1. VCrB2 (#38): r2SCAN shear modulus of elasticity 237 GPa, E-modulus 564 GPa
2. Cs3VO4 (Pmmn): PBE calculated bandgap energy 3.7 eV
3. lead metagermanate (PbGeO3) (#221): PBE volumetric mass density 9.22 g cm⁻³, formation energy with respect to competing phases 217 meV per atom, cohesion energy 4.48 eV per atom, DOS at EF 0.04 per eV per atom; vs measured: PbGeO3 (phase not stated): density = 6.54 g/cm³ (single crystal)
4. hexasodium disilicate (Na6Si2O7) (#1): a learned potential, on a structure that the potential relaxed and DFT didn't V_MLIP (MLIP-relaxed geometry, not DFT-relaxed) 13.65 Å³/atom, formation energy from a machine-learning potential on its own relaxed structure without DFT relaxation -2.471 eV per atom, MLIP energy above competing phases (MLIP-relaxed structure, no DFT relaxation) 28 meV per atom; vs measured: Na6Si2O7 (phase not stated): formation enthalpy = -3583 kJ/mol (298 K)
5. NbRuAs (#216): r2SCAN total magnetic moment per atom 0.0 μB per atom
6. CrMoCl6 (R3): PBE volumetric mass density 2.67 g cm⁻³, formation energy with respect to competing phases 29 meV per atom, cohesion energy 3.42 eV per atom
7. dichromium pentafluoride (Cr2F5) (#15): r2SCAN total magnetic moment per atom 1.0 μB per atom
8. NiPdGe (#129): r2SCAN shear modulus of elasticity 58 GPa, E-modulus 156 GPa
9. Na3VCl6 (#14): r2SCAN largest local moment 1.74 μ_B, net magnetization 0.00 T, energetic preference for ferromagnetism over the lowest-lying alternative ordering -3 meV per magnetic atom
10. GST225 (Ge2Sb2Te5) (#156), gap: HSE06, wavelength: 589, thickness: 500: r2SCAN with independent particles and HSE06's gap ion-clamped dielectric constant within the independent-particle approximation (IPA) 42.26; vs measured: Ge2Sb2Te5 (alloy, Fm-3m): electronic permittivity = 37.1 (film, FTIR reflectance and ellipsometry)
11. Ca2Co2GaC (#71): r2SCAN ΔHf -0.2 eV per atom
12. Na2CaPbO4 (#13): r2SCAN average volume per atom 13 Å³/atom
13. diyttrium tritelluride (Y2Te3) (#62): HSE06 calculated smallest direct gap 0.88 eV
14. I-copper tungsten selenide: DD-r2SCANH with spin-orbit coupling energy by which the lowest direct gap exceeds the band gap with the DD-r2SCANH functional 0.24 eV
15. K3OF (R3c): HSE06 calculated bandgap energy 2.5 eV
16. Mo3As (Pm-3n): r2SCAN total magnetic moment per atom 0.0 μB per atom
17. TbNi2Sn2 (#11): PBE ΔHf -0.5 eV per atom
18. AcFeO3 (#62): PBE+U largest local moment 3.82 μ_B, net magnetization 0.00 T, energetic preference for ferromagnetism over the lowest-lying alternative ordering -295 meV per magnetic atom
19. ordered Ga0.75Al0.25 (#8): r2SCAN total magnetic moment per atom 0.0 μB per atom
20. PdSnF8 (#44), compare: mixture: PBEsol against the same mixture E(compound) − E(competing-phase mixture) in PBEsol 30 meV per atom
21. BIBO (BiB3O6) (#5): r2SCAN+rVV10 average volume per atom 11 Å³/atom; vs measured: volume = 11.13 Å³/atom (diffraction)
22. dithallium carbonate (Tl2CO3) (#12): r2SCAN volumetric mass density 7.15 g cm⁻³, formation energy with respect to competing phases -212 meV per atom, cohesion energy 4.61 eV per atom; vs measured: density = 7.11 g/cm³ (monoclinic, 298 K)
23. Fe2MnGa (R-3m): r2SCAN ΔHf -0.1 eV per atom
24. strontium nitride bromide (Sr2NBr) (#166): HSE06 calculated bandgap energy 2.9 eV
25. Lu3GaC (#221): r2SCAN average volume per atom 21 Å³/atom
26. TmGaO3 (#194): HSE06 (remark: 4f levels left out) calculated smallest direct gap 4.85 eV
27. hexagonal YAlO3 (P63/mmc): optB86b-vdW total magnetic moment per atom 0.0 μB per atom
28. Li2Cu2HfSe4 (#50): PBE volumetric mass density 5.16 g cm⁻³, cohesion energy 3.86 eV per atom
29. BaSrOI2 (Ima2): HSE06 calculated bandgap energy 4.2 eV
30. RbTiCl3 (R-3c): r2SCAN+U+rVV10 volumetric mass density 3.07 g cm⁻³, formation energy with respect to competing phases -36 meV per atom
31. KSrSb (#62): r2SCAN+rVV10 average volume per atom 39 Å³/atom
32. Li2HgO2 (#70): HSE06 ΔHf -1.3 eV per atom